With LDA, we obtain for rhombohedral Al2InGa2N5 [R3m] (under biaxial strain of -1% in the (0001) plane) an E(ε) − E(0) of 3.638 meV atom⁻¹ and an average in-plane stress (tensile positive) of -6.299 GPa.
With MACE-MPA-0+D3(BJ) (machine-learned potential), we obtain for BaSrHf2O6 [Fm-3m] (-1.2% biaxial strain in the (001) plane) a V/N of 14.1 Å3/atom.
With PET-OMAD-S (machine-learned potential), we obtain for ScAs [Fm-3m] (on the lattice of ScSb) (remark: without LO-TO splitting) a highest Γ-point phonon frequency of 140 cm⁻¹.
Calculations on rhombohedral FeLaCa2O6 [R-3] with PET-OMat-S (machine-learned potential) yield an elastic constant C44 of 42.07 GPa, a Poisson's ratio (Voigt–Reuss–Hill average) of 0.302, a longitudinal sound speed in the polycrystalline material of 6.062 km/s, a polycrystalline shear wave velocity of 3.231 km/s and a Θ_D (elastic) of 449.7 K.
With SevenNet-l3i5 (machine-learned potential), we obtain for monoclinic Al3Ga5As4Sb4 [Cm] (uniaxial strain ∥ [100]: +2%) an E(ε) − E(0) of 2.237 meV atom⁻¹ and a uniaxial stress (+ tensile, − compressive) of 1.342 GPa.
Calculations on orthorhombic ZrSr2O4 [Pbam] (under biaxial strain of +1% in the (010) plane) with MACE-MPA-0+D3(BJ) (machine-learned potential) yield a V/N of 15.2 Å3/atom.
With LDA, we obtain for rhombohedral GaAgOTe [R3m] (pressure: 2 GPa) a V/N of 17.1 Å3/atom.
Calculations on monoclinic NbTaAl2O8 [Cm] (under biaxial strain of -0.75% in the (001) plane) with WC yield a V/N of 11.7 Å3/atom.
With PBE, we obtain for orthorhombic ZnLiF3 [Cmcm] (pressure: 16 GPa) a V/N of 9.1 Å3/atom.
Calculations on α-manganese sulfate (under biaxial strain of -0.75% in the (100) plane) with PBE yield a CBM effective mass of 1.89 m_e.
With r²SCAN, we obtain for SrCaO2 [R-3m] (-2.4% uniaxial strain along [0001]) a CBM effective mass of 0.54 m_e.
Calculations on trigonal ordered GaTe0.5Se0.5 [P3m1] with PET-OMAD-S+D3(BJ) (machine-learned potential) yield a formation energy of -0.36 eV per atom.
Calculations on RuSbS [P21/c] (+1.5% uniaxial strain along [010], other dimensions held) with PBE yield a CBM effective mass of 0.66 m_e.
Calculations on CoGe [F-43m] with LAK yield a formation energy of 0.81 eV per atom.
With PBE, we obtain for tetragonal V2AgScO6 [I-42m] a DOS within ~0.2 eV of E_F of 0.372 states/eV per atom, a spin polarisation in the vicinity of the Fermi level of 95.19 % and a maximum site-projected spin moment of 0.996 μ_B.
With PBEsol, we obtain for Si2N2O [Cmc21] a formation energy of -1.67 eV per atom. As measured, it has a formation enthalpy of -887.5 kJ/mol (sinoite, 298.15 K).
Calculations on cubic PbTiBa2O6 [Fm-3m] with MACE-MPA-0+D3(BJ) (machine-learned potential) yield a bulk elastic modulus of 136 GPa.
Calculations on orthorhombic NiPdPtRu [Pmmm] (under +4.5% shear between [001] and [010]) with PBEsol (remark: doubtful) yield a mean magnitude of the group velocity on the Fermi surface of 2.945 10⁵ m/s.
With LDA, we obtain for In2AlN3 [P-3m1] a V/N of 10.8 Å3/atom.
With MS2, we obtain for 3C-silicon carbide [F-43m] (remark: doubtful: it includes the strain energy of another functional's geometry) a formation energy of -0.23 eV per atom. Experiment gives it a formation enthalpy of -65.3 kJ/mol (β, cubic, 298 K).
With PBE0@PBE, we obtain for wurtzite zinc telluride [P6_3mc] a calculated band-gap energy of 2.67 eV. Experiment gives ZnTe (P63mc) a band gap of 2.3 eV (nanostructure, micro-photoluminescence of single nanowires at room temperature).
Calculations on orthorhombic NiTaHf [Amm2] with PBE yield a formation energy of -0.21 eV per atom.
Calculations on tetragonal titanium dioxide [P4_2/nmc] (pressure: 6 GPa) with r²SCAN yield a calculated density of 4.662 g/cm³, a mean NN distance of 1.882 angstrom and a minimum nearest-neighbour distance for Ti of 1.882 angstrom. Experimentally, TiO2 (tetragonal) at ambient pressure has a density of 4.23 g/cm³ (298 K).
Calculations on Co4OsN4 [P-43m] (on the lattice of Mg4OsN4) with PBEsol (remark: doubtful) yield a DOS within ~0.2 eV of E_F of 0.785 states/eV per atom, a spin polarisation in the vicinity of the Fermi level of -53.30 % and a maximum site-projected spin moment of 1.856 μ_B.